Computed values

CoF2 [P42/mnm] / r2SCAN meta-GGA / largest atomic magnetic moment: 2.59 Bohr magnetons / volume magnetization μ0M: 0.00 T / E(lowest non-FM order) − E(FM): -16.4 meV per magnetic atom; vs experiment: ordered moment 2.57 μB (rutile, powder, for Co, neutron diffraction)
CaZnSi [P-6m2], (11-23) face / r2SCAN meta-GGA / surface energy σ: 1.05 J m-2
In6Se7 [P2_1/m], neutral indium vacancy / r2SCAN meta-GGA / net magnetic moment of the vacancy supercell relative to the pristine supercell: 0.00 Bohr magnetons
lautite (CuAsS) [Pnma] / r²SCAN+rVV10 / density: 4.97 g cm⁻³ / energy relative to the most stable decomposition products: -10 meV atom⁻¹ / energy of cohesion: 3.66 eV atom⁻¹ / density of states at the Fermi energy: 0.02 per eV per atom; vs experiment: CuAsS (lautite, Pna21): density 4.9 g/cm³
Ga2GeSe [I-42d] / evGW0 / theoretical band-gap energy: 1.40 eV
MgV2O6 [Pnma] / r2SCAN meta-GGA / theoretical band-gap energy: 2.28 eV
BiGaO3 [Pnma] / r²SCAN+U+rVV10 / formation enthalpy: -1.74 eV atom⁻¹
HfNi2Al5 [I4/mmm] / r2SCAN meta-GGA / magnetic moment per atom: 0.00 μB/atom
CaCN2 [R-3m] / r2SCAN meta-GGA / density: 2.30 g cm⁻³ / energy relative to the most stable decomposition products: -453 meV atom⁻¹ / energy of cohesion: 5.84 eV atom⁻¹; vs experiment: density 2.29 g/cm³ (hexagonal, 298 K)
Rh2GaGe2 [P-3m1], (01-11) face / r2SCAN meta-GGA / E_vac − EF: 4.59 eV
BaBi2S4 [P-6], (21-30) face / r²SCAN+rVV10 (remark: perhaps lowered by a distortion) / surface energy σ: 0.81 J m-2
Pr3P2Se [P-3m1] / r2SCAN meta-GGA / formation enthalpy: -1.96 eV atom⁻¹
Cu17Sn2 [R-3m] / r²SCAN+rVV10 / formation enthalpy: 0.10 eV atom⁻¹
Zn3V2O8 [Cmce] / r2SCAN meta-GGA / density: 4.91 g cm⁻³ / energy relative to the most stable decomposition products: 0 meV atom⁻¹ / energy of cohesion: 4.96 eV atom⁻¹; vs experiment: density 5000 kg/m³
Mg4GeN4 [P-1] / HSE06 hybrid DFT / theoretical band-gap energy: 2.70 eV
CuSiAsTe [R3m], (11-23) surface / RPBE (remark: perhaps lowered by a distortion) / surface energy σ: 0.17 J m-2
Ca3Au2Bi2 [Cmmm], (021) face / r²SCAN+rVV10 / surface energy σ: 0.78 J m-2
ZrMoO4 [I4_1/amd], (112) face / r²SCAN+rVV10 / surface energy σ: 1.37 J m-2
PbZnF6 [R-3] / r²SCAN+rVV10 / density: 6.07 g cm⁻³ / energy relative to the most stable decomposition products: -22 meV atom⁻¹ / energy of cohesion: 3.58 eV atom⁻¹
Hf36Sn18SbP17 [P-3m1] / r2SCAN meta-GGA / magnetic moment per atom: 0.00 μB/atom
Y2AgTe [Cmcm] / r²SCAN+rVV10 / density: 6.38 g cm⁻³ / energy relative to the most stable decomposition products: 19 meV atom⁻¹ / energy of cohesion: 4.51 eV atom⁻¹ / density of states at the Fermi energy: 0.57 per eV per atom
Y3Al [Pm-3m], (111) face, slab: large / RPBE / DFT (RPBE) adsorption energy for N*: -2.27 eV
Sc5Rh2In4 [Pbam] / r2SCAN meta-GGA / magnetic moment per atom: 0.00 μB/atom
Zr4Ga3C6 [P6_3/mmc] / r2SCAN meta-GGA / ΔE for the lowest-energy site swap of two unlike atoms: 3.17 eV
Sr(SCN)2 [C2/c] / DD-RSH-CAM / theoretical Eg (DD-RSH-CAM): 6.59 eV
Zr4GaN2 [P63/mmc] / r2SCAN meta-GGA / mean atomic volume: 16.2 Å^3/atom
CuHg2AlS4 [I-4] / HSE06 hybrid DFT / theoretical band-gap energy: 1.38 eV
palmierite-type Ba3(PO4)2 / r2SCAN meta-GGA / G: 37 GPa / modulus of elasticity in tension: 97 GPa
Sc2In4O9 [P-3c1], interstitial O / r²SCAN, against HSE06's band edges / donor transition level below the conduction band minimum: 2.83 eV / EA − EV: 2.55 eV / deepest defect transition level, from the nearer of the VBM and CBM: 1.46 eV
ZnAlON [Pmc2_1] / QSGW with the vertex / quasiparticle band gap from QSGW including vertex corrections: 4.58 eV / minimum direct band gap from QSGW with vertex corrections: 5.02 eV
double perovskite La2ZnPtO6 / r2SCAN meta-GGA / formation enthalpy: -2.46 eV atom⁻¹
MnFe4Si3 [Amm2] / r2SCAN meta-GGA / largest atomic magnetic moment: 3.23 Bohr magnetons / volume magnetization μ0M: 1.36 T / absolute value of the spin polarization at EF: 37 % / E(lowest non-FM order) − E(FM): 8 meV per magnetic atom; vs experiment: MnFe4Si3 (alloy, P63/mcm): saturation moment per atom 0.9523 μB (20 K, vibrating-sample magnetometry)